DFT results

Crystal	Symmetry	Case	Theory	Remark	Result	experiment
W	-	-	GGA-PBEsol	-	incompressibility 324 GPa	bulk modulus 311 GPa (bcc, single crystal, 300 K, adiabatic)
graphite (C)	P63/mmc	-	rev-vdW-DF2	-	length of lattice vector a 2.466 Å; cell length c 6.639 Å; D_calc 2.283 g/cm3; mean nearest-neighbour (NN) spacing 1.424 Å; min. C–1NN distance 1.424 Å; first-shell C bond distance (max.) 1.424 Å	a = 2.46, c = 6.67 Å (graphite), density 2.25 g/cm³ (graphite, fibre)
TbTe2	P4/nmm	-	GGA-PBEsol	-	cell volume per atom 28.2 Å3/atom	-
La2Sb	I4/mmm	+1.6% biaxial strain in the (001) plane	GGA-PBEsol	-	cell volume per atom 32.1 Å3/atom	unstrained La2Sb (I4/mmm): volume 32.32 Å³/atom (diffraction)
hexagonal CrSi2	-	-2.4% uniaxial strain along [0001]	PET-MAD-S 1.6 (machine-learned potential)	-	cell volume per atom 11.5 Å3/atom	unstrained CrSi2 (P6422): volume 12.02 Å³/atom (diffraction)
rutile TiO2	-	+2% uniaxial strain along [001]	GFN1-xTB (tight binding)	-	cell volume per atom 9.3 Å3/atom	unstrained TiO2 (P42/mnm): volume 10.41 Å³/atom (diffraction)
HfSiC2	P63mc	-	r2SCAN meta-GGA	-	calculated bandgap 1.34 eV	-
Cs2PtI3F3	Fmm2	-	r2SCAN meta-GGA	doubtful	electron effective mass 0.30 m_e	-
W3MoS7Se	P3m1	-1% biaxial strain in the (0001) plane	PBE+D3(BJ)	without LO-TO splitting	highest optical phonon frequency at Γ 469 cm-1	-
GeSi3O8	P312	P312 order with 38% unlike pairs	MACE-MPA-0 (machine-learned potential)	-	cell volume per atom 16.8 Å3/atom	-
Re6InGeC2	P4/mmm	-	MS2	-	DOS within ~0.2 eV of EF 0.936 states/eV per atom	-
Mg3Zn2CdS3Se3	P31m	-2.4% uniaxial strain along [0001]	GGA-PBE	-	direction-averaged hole mass mh (harmonic mean) 0.351 m_e	-
Cr3Mn3Zn2C2	P-4m2	-	GGA-PBE	-	magnetization M 1.09 μB per atom	-
rocksalt SrTe	-	-1.6% biaxial strain in the (001) plane	GW (G0W0 from PBE)	-	calculated bandgap 2.58 eV	unstrained SrTe (Fm-3m): smallest direct gap 3.6 eV (optical spectroscopy)
ZrTiGe2	Pmma	-	AM05	-	DOS within ~0.4 eV of EF 0.559 states/eV per atom	-
Zn2HfSiO6	P21/c	-	r2SCAN meta-GGA	-	calculated minimum direct band gap 4.085 eV	-
GeSc2Se2Te2	Imm2	-	MACE-MPA-0 (machine-learned potential)	-	ΔHf -0.99 eV atom⁻¹	-
Ag5Cu2Al5	P3m1	-	DFT-LDA	doubtful	DOS within ~0.4 eV of EF 0.350 states/eV per atom	-
Pt4S3Se5	P3m1	+2.4% biaxial strain in the (0001) plane	TPSS	-	DOS within ~0.4 eV of EF 0.233 states/eV per atom	-
Li3Co3TeO8	C2/m	-	PBE+U	-	length of lattice vector a 10.40 Å; unit cell dimension b 6.125 Å; cell length c 6.043 Å; conventional unit cell angle β 124.9 °	-
AlBN2	P-4m2	-	GW (G0W0 from PBE)	-	calculated bandgap 4.45 eV	-
ScGa2Al5N8	P-42m	-	PET-MAD-S 1.6 (machine-learned potential)	-	second-order elastic constant C44 149.4 GPa	-
cubic LaFeO3	Pm-3m	-	GGA-PBE	-	cell volume per atom 11.7 Å3/atom	LaFeO3 (Pnma): volume 12.11 Å³/atom (diffraction)
GeSi7	P-43m	-	GFN1-xTB (tight binding)	-	lowest Γ-point phonon frequency excluding acoustic modes (imaginary reported as negative) 99.48 cm-1	-